| crystal | symmetry | case | method | remark | result | measured |
|---|---|---|---|---|---|---|
| MgS | P63mc | -0.5% uniaxial strain along [1-100] | PBE | - | V/N 23.0 A^3/atom | unstrained MgS (Fm-3m): volume = 17.61 Å³/atom (diffraction) |
| AlN | Fm-3m | - | PET-OMat-S+D3(BJ) (machine-learned potential) | - | V/N 8.2 A^3/atom | AlN (P63mc): volume = 10.43 Å³/atom (diffraction) |
| Fe13Mn3 | P4/mmm | - | PBE | - | V/N 11.2 A^3/atom | - |
| GeSi2O6 | C2 | -1% biaxial strain in the (001) plane | LDA | - | calculated bandgap energy 4.75 eV | - |
| CsCl-type ScAl | - | - | PBE | - | calculated density 3.092 g cm⁻³; mean nearest-neighbor separation 2.928 Å; lattice constant a 3.381 Å; average of the 8 shortest interatomic distances from the Al site 2.928 Å | a = 3.45 Å (CsCl type, 298 K) |
| BaPdNiAs2 | I-4m2 | +1% biaxial strain in the (110) plane, other dimensions held | PBEsol | - | density of states within about 0.2 eV of the Fermi energy 0.705 states/eV per atom; strain-induced change in total energy 1.533 meV atom⁻¹; mean in-plane stress σ∥ (positive = tensile) 1.200 GPa | - |
| BaO | P4/nmm | on the lattice of PbO | PBEsol+D3(BJ) | - | calculated bandgap energy 2.21 eV | unstrained BaO (rocksalt, Fm-3m): band gap = 4.0 eV |
| Mn2Co2N | P4/mmm | -2% biaxial strain in the (110) plane | r²SCAN | - | net spin moment 1.87 μB/atom | - |
| HfCoNiSi2 | Cccm | - | MACE-MPA-0 (machine-learned potential) | - | V/N 13.6 A^3/atom | - |
| PbCdSSe | P3m1 | - | PET-MAD-S 1.6 (machine-learned potential) | - | V/N 31.9 A^3/atom | - |
| LiNbO3-type MgTiO3 | - | - | rigid-ion Morse (force field) | without LO-TO splitting | highest phonon wavenumber at q = 0 (without LO–TO splitting) 822 cm⁻¹ | MgTiO3 (R-3): highest zone-centre phonon = 714 cm⁻¹ (powder, 293 K, Raman spectroscopy) |
| Na2NiO2 | Immm | +3% uniaxial strain along [100] | LDA | - | V/N 11.8 A^3/atom | unstrained Na2NiO2 (Cmc21): volume = 11.84 Å³/atom (diffraction) |